{"compound": "1T-CrSe2", "method": "rev-vdW-DF2", "lattice parameter a [angstrom]": 3.486, "cell length c [angstrom]": 5.638, "calculated density [g/cc]": 5.874, "average nearest-neighbour interatomic distance [angstrom]": 2.479, "distance from selenium to the closest atom in its first coordination shell [angstrom]": 2.479, "longest Se bond length in the first coordination shell [angstrom]": 2.479, "measured": "a = 3.399, c = 5.915 Å (octahedral coordination)"}
{"compound": "iron tin sulfide FeSnS3", "space_group": "#160", "method": "rev-vdW-DF2", "remark": "not the ground state", "net magnetization [μB per atom]": 0.25}
{"compound": "ZrHfCN", "space_group": "#156", "system": "+1.2% uniaxial strain parallel to [1-100]", "method": "r²SCAN", "lattice parameter a [angstrom]": 3.232, "cell length c [angstrom]": 5.522, "calculated density [g/cc]": 9.911, "average nearest-neighbour interatomic distance [angstrom]": 2.294, "distance from carbon to the closest atom in its first coordination shell [angstrom]": 2.287, "longest C bond length in the first coordination shell [angstrom]": 2.319}
{"compound": "HfZrTiN3", "space_group": "P3m1", "system": "+1% biaxial strain in the (0001) plane, other dimensions held", "method": "WC", "average DOS within approximately ±0.2 eV of the Fermi level [states/eV per atom]": 0.347}
{"compound": "TaSiC2", "space_group": "#156", "system": "under biaxial strain of +1.5% in the (0001) plane", "method": "PBEsol", "average DOS within approximately ±0.2 eV of the Fermi level [states/eV per atom]": 0.199}
{"compound": "lutetium iron boride Lu3FeB7", "space_group": "#63", "method": "PBE", "mean atomic volume [Å³ per atom]": 10.7}
{"compound": "zirconium vanadium silicide ZrVSi4", "space_group": "#22", "method": "PBEsol", "calculated density [g/cc]": 4.881, "average nearest-neighbour interatomic distance [angstrom]": 2.553, "lattice parameter a [angstrom]": 4.828, "b lattice parameter [angstrom]": 8.301, "cell length c [angstrom]": 8.642, "V-site bond length averaged over the 10 nearest neighbours [angstrom]": 2.701}
{"compound": "LaYAl2O6", "space_group": "I-42m", "system": "-0.8% uniaxial strain along [100]", "method": "PBE", "E(ε) − E(0) [meV/atom]": 0.677, "applied uniaxial stress (σ > 0 for tension) [GPa]": -2.305}
{"compound": "CoNiSnSi", "space_group": "P4mm", "system": "-1.5% biaxial strain in the (001) plane", "method": "PBE", "mean atomic volume [Å³ per atom]": 14.4}
{"compound": "LuYTa2O8", "space_group": "P2", "method": "MACE-MPA-0 (machine-learned potential)", "min. optical phonon freq. at Γ (imag. as negative) [cm⁻¹]": 56.51}
{"compound": "Al2SeS", "system": "2D sheet", "method": "r²SCAN", "electron affinity χ [eV]": 3.87}
{"compound": "indium gallium aluminum oxide In2GaAlO6", "space_group": "#146", "system": "under 8 GPa pressure", "method": "RPBE", "reciprocal of the direction-averaged inverse hole effective mass [m_0]": 2.011}
{"compound": "FeSb2", "space_group": "Pnnm", "system": "-0.75% biaxial strain in the (010) plane", "method": "MACE-MPA-0 (machine-learned potential)", "mean atomic volume [Å³ per atom]": 20.0, "measured": "unstrained FeSb2 (Pnnm): volume 20.32 Å³/atom (diffraction)"}
{"compound": "barium tin lead oxide Ba2SnPbO6", "space_group": "#225", "system": "under biaxial strain of -1% in the (001) plane", "method": "PBE", "E(ε) − E(0) [meV/atom]": 2.729, "average in-plane stress (tensile positive) [GPa]": -2.628}
{"compound": "CdHg2Zn2S5", "space_group": "Imm2", "system": "+1.5% biaxial strain in the (010) plane, other dimensions held", "method": "r²SCAN", "average nearest-neighbour interatomic distance [angstrom]": 2.435, "distance from mercury to the closest atom in its first coordination shell [angstrom]": 2.578, "longest Hg bond length in the first coordination shell [angstrom]": 2.585}
{"compound": "trigonal Se", "space_group": "P3221", "system": "-2.4% biaxial strain in the (0001) plane", "method": "PBE+D3(BJ)", "E(ε) − E(0) [meV/atom]": 3.235, "average in-plane stress (tensile positive) [GPa]": -0.882}
{"compound": "In3GaSe3S", "space_group": "P3m1", "system": "+0.5% biaxial strain in the (0001) plane", "method": "PET-OMAD-S+D3(BJ) (machine-learned potential)", "E(ε) − E(0) [meV/atom]": 0.363, "average in-plane stress (tensile positive) [GPa]": 0.447}
{"compound": "barium gallium tantalum oxide Ba2GaTaO6", "space_group": "#123", "method": "PET-OMAD-S (machine-learned potential)", "mean atomic volume [Å³ per atom]": 13.2}
{"compound": "BiLi2SbO6", "space_group": "#83", "system": "under 6 GPa pressure", "method": "optB88-vdW", "mean atomic volume [Å³ per atom]": 12.3}
{"compound": "platinum palladium telluride PtPdTe4", "space_group": "#14", "system": "uniaxial strain ∥ [001]: +2.4%, transverse dimensions constant", "method": "PBEsol", "theoretical bandgap [eV]": 0.00}
{"compound": "C15 Ni2Zr", "method": "vdW-DF-cx", "remark": "without LO-TO splitting", "highest optical phonon frequency at Γ [cm⁻¹]": 305}
{"compound": "CoAgSbF6", "space_group": "#102", "method": "PBE+U", "highest spin moment of any atom [Bohr magnetons]": 2.790}
{"compound": "H2CdO2", "space_group": "#164", "system": "under biaxial strain of -0.8% in the (0001) plane", "method": "LDA", "remark": "without LO-TO splitting", "highest optical phonon frequency at Γ [cm⁻¹]": 3502, "measured": "unstrained H2CdO2 (P-3m1): highest zone-centre phonon 3607 cm⁻¹ (powder, infrared absorption)"}
{"compound": "lead zirconium hafnium oxide Pb2ZrHfO6", "space_group": "#25", "system": "under biaxial strain of -1% in the (001) plane", "method": "PBEsol", "E(ε) − E(0) [meV/atom]": 2.320, "average in-plane stress (tensile positive) [GPa]": -2.392}
{"compound": "Cd4SSeTe2", "space_group": "#6", "system": "under 4 GPa pressure", "method": "MACE-MPA-0 (machine-learned potential)", "min. optical phonon freq. at Γ (imag. as negative) [cm⁻¹]": 15.20}
{"compound": "yttrium scandium aluminum nitride YSc3AlN5", "space_group": "#44", "system": "under biaxial strain of +1.2% in the (010) plane", "method": "PBEsol", "mean atomic volume [Å³ per atom]": 11.5}
{"compound": "Si2SnGe", "space_group": "#157", "system": "under biaxial strain of -2% in the (0001) plane", "method": "r²SCAN", "theoretical smallest valence-to-conduction band gap at the same k-point [eV]": 0.908}
{"compound": "CsCl-type CsI", "space_group": "Pm-3m", "system": "at 4 GPa", "method": "r²SCAN", "melting point [K]": 1970, "measured": "CsI (Pm-3m): melting point 894 K (single crystal, undoped)"}
{"compound": "face-centered cubic Cu", "method": "TPSS", "mean atomic volume [Å³ per atom]": 11.4, "measured": "volume 11.58 Å³/atom (diffraction)"}
{"compound": "copper tin oxide CuSnO2", "system": "2D sheet", "method": "PET-OMAD-S (machine-learned potential)", "remark": "without LO-TO splitting", "highest optical phonon frequency at Γ [cm⁻¹]": 561}
{"compound": "hafnium zirconium oxide Hf3ZrO8", "space_group": "#38", "system": "under biaxial strain of -0.75% in the (001) plane", "method": "LDA", "theoretical smallest valence-to-conduction band gap at the same k-point [eV]": 4.465}
{"compound": "ScSbSe2Te", "space_group": "#160", "system": "+2.25% uniaxial strain parallel to [1-100]", "method": "LDA", "reciprocal of the direction-averaged inverse hole effective mass [m_0]": 0.374, "E(ε) − E(0) [meV/atom]": 2.897, "applied uniaxial stress (σ > 0 for tension) [GPa]": 1.599}